| formula | symmetry | case | method | remark | result | measured |
|---|---|---|---|---|---|---|
| C$_8$H$_6$Te$_2$ | P2$_1$/c, monoclinic | at 1 GPa | HSE06+D3 | - | cell parameter a 9.531 angstrom; unit-cell parameter b 5.784 angstrom; length of lattice vector c 7.964 angstrom; ρ 2.895 g/cm³; mean NN distance 1.239 angstrom; minimum first-shell distance around H 1.079 angstrom | - |
| CsRbF$_4$ | Cmmm, orthorhombic | - | DFT-r2SCAN | - | cell parameter a 5.740 angstrom; unit-cell parameter b 7.286 angstrom; length of lattice vector c 5.735 angstrom; ρ 4.076 g/cm³; mean NN distance 2.217 angstrom | - |
| layered perovskite Ca$_3$Ti$_2$O$_7$ | - | at 5 GPa | DFT-r2SCAN | - | cell parameter a 19.31 angstrom; unit-cell parameter b 5.364 angstrom; length of lattice vector c 5.393 angstrom; ρ 3.900 g/cm³; mean NN distance 2.019 angstrom; minimum first-shell distance around O 1.920 angstrom | Ca3Ti2O7 (Cmc21): a = 19.507 Å (295 K, powder XRD, on the paper's own axes); Ca3Ti2O7 (Cmc21) at ambient pressure: density = 3.75 g/cm³ (annealed at 1200 C) |
| brownmillerite Sr2In2O5 | Ima2 | - | DFT-r2SCAN | - | cell parameter a 15.89 angstrom; unit-cell parameter b 6.079 angstrom; length of lattice vector c 5.846 angstrom; ρ 5.702 g/cm³; mean NN distance 2.169 angstrom; minimum first-shell distance around In 2.030 angstrom | a = 15.84, b = 6.049, c = 5.81 Å (diffraction, on the paper's own axes) |
| Ti$_2$FePdAs$_2$ | I-42d, tetragonal | at 2.5 GPa | DFT-HSE06 | - | cell parameter a 5.733 angstrom; length of lattice vector c 11.21 angstrom; ρ 7.353 g/cm³; mean NN distance 2.422 angstrom; mean distance between the arsenic site and the 10 closest atoms 2.694 angstrom | - |
| Hf$_2$ZrTiO$_8$ | P-42m, tetragonal | -0.5% biaxial strain in the (001) plane | DFT-PBEsol | - | cell parameter a 5.001 angstrom; length of lattice vector c 5.055 angstrom; ρ 8.198 g/cm³; mean NN distance 1.985 angstrom; minimum first-shell distance around Zr 2.106 angstrom; first-shell Zr bond distance (max.) 2.286 angstrom | - |
| AgNCO | Cmcm | - | r2SCAN+rVV10 | - | cell parameter a 3.563 angstrom; unit-cell parameter b 10.99 angstrom; length of lattice vector c 5.843 angstrom; ρ 4.352 g/cm³; mean NN distance 1.435 angstrom | a = 3.88, b = 10.752, c = 5.804 Å (crystal structure redetermination, on the paper's own axes), density = 4.107 g/cm³ (orthorhombic, single crystal, X-ray density, X-ray diffraction) |
| BaZn2Bi2 | I4/mmm | - | DFT-r2SCAN | - | cell parameter a 5.073 angstrom; length of lattice vector c 11.02 angstrom; ρ 8.031 g/cm³; mean NN distance 2.910 angstrom; minimum first-shell distance around Bi 2.966 angstrom; first-shell Bi bond distance (max.) 2.966 angstrom | - |
| Pt$_2$NiGa | P4/mmm, tetragonal | - | DFT-r2SCAN | - | cell parameter a 3.899 angstrom; length of lattice vector c 3.623 angstrom; ρ 15.63 g/cm³; mean NN distance 2.661 angstrom | - |
| KNaTlPO$_4$ | I-4, tetragonal | - | DFT-HSE06 | - | cell parameter a 5.931 angstrom; length of lattice vector c 7.398 angstrom; ρ 4.613 g/cm³; mean NN distance 1.968 angstrom | - |
| Ni2Cu4Al9 | P-3m1 | - | DFT-r2SCAN | - | cell parameter a 4.085 angstrom; length of lattice vector c 14.68 angstrom; ρ 4.808 g/cm³; mean NN distance 2.421 angstrom; minimum first-shell distance around Ni 2.388 angstrom; first-shell Ni bond distance (max.) 2.754 angstrom | - |
| Nb2TiN3 | Immm | +1.5% biaxial strain in the (100) plane | DFT-r2SCAN | - | cell parameter a 3.017 angstrom; unit-cell parameter b 4.413 angstrom; length of lattice vector c 9.472 angstrom; ρ 7.261 g/cm³; mean NN distance 2.155 angstrom; minimum first-shell distance around Nb 2.215 angstrom | - |
| Ge$_4$SiC$_5$ | R3m, rhombohedral | at 4 GPa | r2SCAN+rVV10 | - | cell parameter a 2.995 angstrom; length of lattice vector c 46.80 angstrom; ρ 5.188 g/cm³; mean NN distance 1.869 angstrom; minimum first-shell distance around Si 2.427 angstrom; first-shell Si bond distance (max.) 2.427 angstrom | - |
| C$_2$H$_6$N$_4$Se$_2$ | P2$_1$/c, monoclinic | +1.5% biaxial strain in the (001) plane | r2SCAN+D3(BJ) | - | cell parameter a 6.344 angstrom; unit-cell parameter b 4.786 angstrom; length of lattice vector c 11.81 angstrom; ρ 2.527 g/cm³; mean NN distance 1.184 angstrom; minimum first-shell distance around C 1.313 angstrom | - |
| CTe$_2$ | Cmce, orthorhombic | at 3 GPa | r2SCAN+D3(BJ) | - | cell parameter a 6.164 angstrom; unit-cell parameter b 5.885 angstrom; length of lattice vector c 8.835 angstrom; ρ 5.538 g/cm³; mean NN distance 1.913 angstrom; average first-shell bond length around the Te site 1.913 angstrom | - |
| Nb$_2$InO$_6$ | C2/m, monoclinic | at 8 GPa | DFT-r2SCAN | - | cell parameter a 9.873 angstrom; unit-cell parameter b 3.739 angstrom; length of lattice vector c 6.797 angstrom; ρ 5.872 g/cm³; mean NN distance 1.918 angstrom; minimum first-shell distance around Nb 1.875 angstrom | - |
| In$_2$O$_3$ | Cmc2$_1$, orthorhombic | +1.5% biaxial strain in the (001) plane | DFT-HSE06 | - | cell parameter a 11.34 angstrom; unit-cell parameter b 6.339 angstrom; length of lattice vector c 5.549 angstrom; ρ 4.624 g/cm³; mean NN distance 2.007 angstrom; minimum first-shell distance around O 1.975 angstrom | unstrained In2O3 (D5_3, Ia-3): density = 7.179 g/cm³ |
| MoS3 | Pnma | +1.2% biaxial strain in the (001) plane | r2SCAN+rVV10 | - | cell parameter a 15.10 angstrom; unit-cell parameter b 4.472 angstrom; length of lattice vector c 5.867 angstrom; ρ 3.221 g/cm³; mean NN distance 2.186 angstrom; minimum first-shell distance around S 2.102 angstrom | - |
| CuC$_2$N$_3$ | Cmcm, orthorhombic | -2% uniaxial strain along [001] | HSE06+D3 | - | cell parameter a 3.589 angstrom; unit-cell parameter b 6.306 angstrom; length of lattice vector c 15.32 angstrom; ρ 2.482 g/cm³; mean NN distance 1.290 angstrom; minimum first-shell distance around Cu 1.808 angstrom | CuC2N3 (Cmcm): a = 3.563, b = 6.111, c = 15.259 Å (293 K, powder X-ray diffraction, on the paper's own axes) |
| K$_2$Ti$_4$O$_9$ | C2/m, monoclinic | -2.4% uniaxial strain along [010] | DFT-HSE06 | - | cell parameter a 18.69 angstrom; unit-cell parameter b 3.675 angstrom; length of lattice vector c 12.09 angstrom; ρ 3.453 g/cm³; mean NN distance 1.929 angstrom; minimum first-shell distance around K 2.678 angstrom | K2Ti4O9 (C2/m): a = 18.25, b = 3.79, c = 12.01 Å (on the paper's own axes) |
| InAl3P2SbAs | Cm | +1% biaxial strain in the (100) plane | DFT-HSE06 | - | cell parameter a 13.46 angstrom; unit-cell parameter b 4.139 angstrom; length of lattice vector c 7.189 angstrom; ρ 3.827 g/cm³; mean NN distance 2.441 angstrom; minimum first-shell distance around As 2.459 angstrom | - |
| Ir2AgCu3Al2 | R3m | - | DFT-r2SCAN | - | cell parameter a 4.246 angstrom; length of lattice vector c 20.52 angstrom; ρ 11.46 g/cm³; mean NN distance 2.520 angstrom; minimum first-shell distance around Ag 2.548 angstrom; first-shell Ag bond distance (max.) 2.621 angstrom | - |
| VCrFe$_4$Pt$_{18}$ | I4/mmm, tetragonal | -0.8% biaxial strain in the (001) plane | DFT-PBEsol | not the ground state | cell parameter a 5.417 angstrom; length of lattice vector c 23.38 angstrom; ρ 18.58 g/cm³; mean NN distance 2.706 angstrom; minimum first-shell distance around Pt 2.703 angstrom; first-shell Pt bond distance (max.) 2.753 angstrom | - |
| Zn4SSe2Te | Pmm2 | at 2 GPa | DFT-r2SCAN | - | cell parameter a 4.006 angstrom; unit-cell parameter b 8.022 angstrom; length of lattice vector c 5.613 angstrom; ρ 5.332 g/cm³; mean NN distance 2.398 angstrom | - |
| CoNi$_7$Si$_2$Ge$_2$ | Pm, monoclinic | +2% biaxial strain in the (010) plane | DFT-r2SCAN | - | cell parameter a 5.167 angstrom; unit-cell parameter b 3.625 angstrom; length of lattice vector c 7.244 angstrom; ρ 8.215 g/cm³; mean NN distance 2.323 angstrom; minimum first-shell distance around Ge 2.341 angstrom | - |
| RaCrS$_2$ | P4/nmm, tetragonal | - | DFT-PBEsol | - | cell parameter a 4.598 angstrom; length of lattice vector c 9.097 angstrom; ρ 5.910 g/cm³; mean NN distance 2.584 angstrom; minimum first-shell distance around Ra 3.179 angstrom; first-shell Ra bond distance (max.) 3.823 angstrom | - |
| C$_{27}$H$_{22}$N$_2$O | P-1, triclinic | at 2 GPa | rVV10 | - | cell parameter a 6.955 angstrom; unit-cell parameter b 10.11 angstrom; length of lattice vector c 12.49 angstrom; ρ 1.550 g/cm³; mean NN distance 1.149 angstrom; minimum first-shell distance around C 1.081 angstrom | C27H22N2O (P-1): a = 7.498, b = 10.505, c = 12.782 Å (single crystal, 110 K, single-crystal X-ray diffraction, on the paper's own axes) |
| Cr$_6$CoRh | P-4m2, tetragonal | - | DFT-PBEsol | - | cell parameter a 4.509 angstrom; length of lattice vector c 9.050 angstrom; ρ 8.550 g/cm³; mean NN distance 2.288 angstrom | - |
| AgCuIn | P-6m2, hexagonal | - | DFT-r2SCAN | - | cell parameter a 4.609 angstrom; length of lattice vector c 11.15 angstrom; ρ 9.267 g/cm³; mean NN distance 2.669 angstrom; minimum first-shell distance around In 2.661 angstrom; first-shell In bond distance (max.) 3.066 angstrom | - |
| Ag$_3$Cu$_3$Pt | Cmcm, orthorhombic | +1% biaxial strain in the (100) plane | DFT-r2SCAN | - | cell parameter a 3.916 angstrom; unit-cell parameter b 26.26 angstrom; length of lattice vector c 3.994 angstrom; ρ 11.47 g/cm³; mean NN distance 2.631 angstrom; minimum first-shell distance around Cu 2.465 angstrom | - |
| C2N2Te2 | P212121 | at 2 GPa | HSE06+D3 | - | cell parameter a 5.014 angstrom; unit-cell parameter b 6.318 angstrom; length of lattice vector c 16.34 angstrom; ρ 3.941 g/cm³; mean NN distance 1.458 angstrom; minimum first-shell distance around C 1.159 angstrom | - |
| Ta$_4$MoSSe$_9$ | R3m, rhombohedral | +1.2% biaxial strain in the (0001) plane | r2SCAN+rVV10 | - | cell parameter a 3.454 angstrom; length of lattice vector c 95.89 angstrom; ρ 7.859 g/cm³; mean NN distance 2.574 angstrom; minimum first-shell distance around S 2.485 angstrom; first-shell S bond distance (max.) 2.485 angstrom | - |